Simulation summary

When ordered SnS0.5Se1.5 (C2) is calculated with HSE06+D3(BJ), the theoretical lowest direct band-gap energy E_dir is 2.146 eV.
We ran HSE06@PBE on La2SSe2 (P-6m2) and found that its theoretical lowest direct band-gap energy E_dir is 2.649 eV.
When HgSiNAs (P3m1) is calculated with B3LYP, the theoretical lowest direct band-gap energy E_dir is 0.774 eV.
When rhombohedral BiFeO3 (R3c) is calculated with PBE, the theoretical lowest direct band-gap energy E_dir is 1.101 eV.
We ran PW91 on GeSi2N4 (R3m) and found that its theoretical lowest direct band-gap energy E_dir is 2.805 eV.
We ran PBE+D3(BJ) on Hf2ZrTiS8 (P2/m) (sheared by +2.25% between the [010] and [001] axes) and found that its theoretical lowest direct band-gap energy E_dir is 0.315 eV.
We ran rSCAN on LaSc4InN6 (C2/m) and found that its theoretical lowest direct band-gap energy E_dir is 1.819 eV.
We ran HSE06 on Sc2InAlO6 (R3) (under biaxial strain of +2% in the (0001) plane) and found that its theoretical lowest direct band-gap energy E_dir is 5.224 eV.
We ran HSE06@PBE on ordered ZnS0.5Se0.5 (P3m1) and found that its theoretical lowest direct band-gap energy E_dir is 2.565 eV.
We ran HSEsol on ordered In0.75Ga0.25N (P-43m) and found that its theoretical lowest direct band-gap energy E_dir is 0.776 eV.
When YSbO4 (Cmmm) (at a pressure of 7.5 GPa) is calculated with PBE (remark: doubtful), the theoretical lowest direct band-gap energy E_dir is 1.566 eV.
When pre-perovskite PbTiO3 is calculated with LAK, the theoretical lowest direct band-gap energy E_dir is 2.700 eV.
We ran PBE on RbPb2PBr2 (P-6m2) (under biaxial strain of +2% in the (0001) plane) and found that its theoretical lowest direct band-gap energy E_dir is 0.156 eV.
When elpasolite Cs2LiYCl6 (Fm-3m) is calculated with GW (G₀W₀@PBE), the theoretical lowest direct band-gap energy E_dir is 7.753 eV. In experiments on it, the band gap is 7.5 eV (estimate from optical spectroscopy).
We ran SCAN on ordered CdS0.5Se0.5 (R3m) and found that its theoretical lowest direct band-gap energy E_dir is 1.043 eV.
When Mg2CdHg2S5 (I-4m2) is calculated with LDA, the theoretical lowest direct band-gap energy E_dir is 0.843 eV.
We ran HSE06@PBE on CdZnS2 (Ima2) (-3% biaxial strain in the (100) plane) and found that its theoretical lowest direct band-gap energy E_dir is 2.416 eV.
We ran PBE+D3(BJ) on CdHgZnS3 (P3m1) and found that its theoretical lowest direct band-gap energy E_dir is 0.565 eV.
We ran r²SCAN on a 2D slab of ZnSn3O4 and found that its theoretical lowest direct band-gap energy E_dir is 2.996 eV.
We ran HSE06+D3(BJ) on wurtzite GaN (P63mc) and found that its theoretical lowest direct band-gap energy E_dir is 2.977 eV. When it is measured, the band gap is 3.42 eV (wurtzite, 300 K).
When Ga7P5As2 (R3m) is calculated with revPBE+D3, the theoretical lowest direct band-gap energy E_dir is 1.229 eV.
We ran rev-vdW-DF2 on HfSi2O6 (C222) and found that its theoretical lowest direct band-gap energy E_dir is 4.990 eV.
We ran RPBE on ZrOS (I-4m2) and found that its theoretical lowest direct band-gap energy E_dir is 0.863 eV.
When MgCdZnSe3 (P3m1) is calculated with HSE06@PBE, the theoretical lowest direct band-gap energy E_dir is 1.785 eV.